Within PBE+D3(BJ), brucite MgH₂O₂ (ε_[112̄0] = +0.5%, uniaxial) is found to have a Hill shear modulus of 43.17 GPa, an isotropic Young's modulus in the Voigt–Reuss–Hill (VRH) scheme of 103.2 GPa, an energy relative to the unstrained structure of 0.058 meV/atom, a uniaxial normal stress (compression negative) of 0.746 GPa and a VRH Poisson's ratio of 0.196. As measured, unstrained MgH2O2 (P-3m1) has a shear modulus of 35.8 GPa (Brillouin elastic constants).
anatase TiO2 in I41/amd (+1% biaxial strain in the (001) plane) was studied in GW (G0W0@PBE), where its calculated band gap E_g equals 3.46 eV. In experiments on unstrained TiO2 (anatase, I41/amd), the band gap is 3.2 eV.
Within DFT (PBEsol), wurtzite AlSb in P63mc is found to have a calculated E_g (direct) of 0.968 eV. Measurements on AlSb (phase not stated) find a smallest direct gap of 2.3 eV (298 K, at zone centre).
HfSnC2 in P-4m2 was studied in DFT (PBE), where its average electron effective mass equals 0.31 mₑ.
CrB-type niobium monoboride (ε_[010] = +1%, uniaxial) was studied in DFT (PBE), where its lowest zone-center optical phonon frequency (negative if imaginary) equals 217.8 cm-1.
Zr₂TaB₆ in R3̄m was studied in SCAN (remark: doubtful: it includes the strain energy of another functional's geometry), where its energy relative to the composition-weighted average of ZrB₂ and TaB₂ in their P6/mmm forms equals -10.76 meV/atom.
Within DFT (r2SCAN), AuCu3-type YPt₃ (+2% (001) biaxial strain, out-of-plane dimension fixed) is found to have a DOS near E_F (about ±0.2 eV) of 0.698 states/eV per atom, a ⟨v_F⟩ of 4.069 10⁵ m/s, a direction-averaged Drude plasma frequency of 4.930 eV, a ħω_p,ab of 4.866 eV, a Drude plasma frequency for light polarized along c of 5.056 eV and a (ρλ)_avg over directions of 11.37 10⁻¹⁶ Ω m².
Pt3Cu in P-6m2 (on the lattice of Ru3Cu) was studied in DFT (PBEsol), where its mean nearest-neighbour distance equals 2.548 Å and its average of the 12 shortest interatomic distances from the Pt site equals 2.661 Å.